According to revPBE, InBr (space group Cmcm) (remark: it relaxed far from the starting structure) has an average volume per atom of 54.9 Å3/atom. In the lab, InBr (Cmcm) shows a volume of 32.67 Å³/atom (diffraction).

According to RPBE, FeAl₂O₄ spinel has a heat of formation of -2.22 eV per atom. Experimentally, it has a formation enthalpy of -472.18 kcal/mol (298 K).

According to revPBE+D3, CoTa2O6 (space group P42/mnm) (remark: D3 may have made this false) has a low-frequency dielectric constant of 36.7. In experiments on CoTa2O6 (P42/mnm), the static permittivity is 29 (microwave dielectric measurement).

According to SCAN, α-CaB₄O₇ has a lattice constant a of 7.790 Å, a b of 9.855 Å, a lattice parameter c of 14.336 Å and a lattice angle β of 121.48 °.

According to PBE, Si has a zone-centre transverse optical phonon frequency of 503 cm^-1 and an ω_LO(q → 0) of 503 cm^-1. Experiment gives it a zone-centre TO phonon of 15.69 THz, or 523.4 cm⁻¹ (diamond) and a zone-centre LO phonon of 520 cm⁻¹ (Raman scattering).

At the LDA level, Fe2P-type Pt₂Ge shows a lattice constant a of 6.712 Å and a lattice parameter c of 3.442 Å. Experiment gives Pt2Ge (P-62m) a = 6.67, c = 3.52 Å (C22).

According to PBEsol, C15 ZrV₂ (space group Fd3̄m) has a sound velocity, longitudinal of 5.02 km s⁻¹, a shear sound velocity of 1.39 km s⁻¹ and a T_Debye of 187 K. In experiments on it, the Debye temperature is 219 K (Laves phase, calorimetric).

At the HSE06 level, Heusler Ni₂HfAl (space group Fm3̄m) shows a lattice constant a of 6.054 Å. In the lab, it shows a = 6.08 Å.

According to HSE06+D3, Aurivillius-phase SrBi₂Nb₂O₉ (space group Cmc2₁) has a calculated band gap of 3.64 eV. When it is measured, the band gap is 3.43 eV (orthorhombic).

According to r2SCAN+D4, CsSbSe₂ (space group P2₁/c) has a lattice constant a of 7.702 Å, a b of 10.228 Å, a lattice parameter c of 7.476 Å and a lattice angle β of 102.40 °.

At the r2SCAN+rVV10 with independent particles and HSE06's gap, where absorption reaches 1 per μm level, Na₂ZnGe₂Se₆ (space group I4/mcm) (geometry: r2SCAN-rVV10) (remark: by direct transitions alone, 0.63 eV above the indirect gap) shows a calculated optical bandgap of 2.86 eV. Experiment gives Na2ZnGe2Se6 (tetragonal) a band gap of 2.36 eV.

At the HSEsol level, rock-salt EuTe (space group Fm3̄m) shows an average volume per atom of 35.0 Å3/atom. Experimentally, it has a volume of 35.68 Å³/atom (diffraction).